DFT results

CHGNet 0.3.0 (machine-learned potential) predicts that BaIrO3 (barium iridate) in Pm-3m, No. 221 has a longitudinal wave velocity of the polycrystalline aggregate of 4.880 km/s, a shear sound speed (polycrystalline) of 2.008 km/s and a θ_D from the mean sound velocity of 283.2 K. In experiments on BaIrO3 (3C), the Debye temperature is 335 K (calorimetric, low-temperature specific heat).
DFT-PBEsol predicts that GaAlN2 in P3m1 has a compression modulus of 196 GPa.
DFT (LDA) predicts that GeBi2Sb2Se7 in P3m1, No. 156 (+0.5% biaxial strain parallel to (0001)) (remark: doubtful: the gap is so narrow that the bands may be crossed or inverted) has a calculated band gap E_g of 0.05 eV.
DFT (r2SCAN) predicts that NiAs-type chromium monotelluride (+1% [11-20] uniaxial strain) has an average Poisson strain of -0.379 %.
DFT-PBEsol gives face-centered cubic cesium a ρ_calc of 2.015 g/cm^3, an average distance from each atom to its closest neighbor of 5.370 Å, a unit cell dimension a of 7.595 Å and a shortest interatomic distance involving Cs of 5.370 Å. When Cs (bcc, Im-3m) is measured, the density is 1.873 g/cm³ (293.2 K).
PBE+U predicts that CaLaCo3O7 in P2_1, No. 4 has a unit cell dimension a of 5.304 Å, a cell length b of 7.869 Å, a c lattice constant of 8.002 Å and a conventional-cell β of 91.60 deg.
hybrid DFT (HSE06) predicts that a freestanding sheet of ScSbSeTe2 (keeping the AsSbSeTe2 lattice) has a calculated E_g (direct) of 1.814 eV.
PET-OMat-S (machine-learned potential) gives ZrSi in P63/mmc (-0.8% biaxial strain in the (0001) plane) a strain energy of 1.229 meV/atom and an average in-plane stress (tensile positive) of -1.165 GPa.
DFT-PBEsol gives LaAl3C3 in P6_3/mmc, No. 194 (external pressure of 6 GPa) a density of electronic states g(E) within roughly 0.4 eV on either side of the Fermi level of 0.198 states/eV per atom.
DFT-PBE gives ordered Mg0.25Zn0.75S in Pmm2, No. 25 a calculated E_g (direct) of 2.269 eV. As measured, Mg0.25Zn0.75S (alloy, P63mc) has a band gap of 3.95 eV (film, 300 K, optical transmission).
r2SCAN+rVV10 predicts that B11 ZrAg in P4/nmm has a density of electronic states g(E) within roughly 0.2 eV on either side of the Fermi level of 0.540 states/eV per atom and a mean Fermi speed of 5.032 10⁵ m/s.
DFT-PBE predicts that NaMo2O4 in I4_1/amd, No. 141 has a net spin moment of 0.00 μ_B/atom.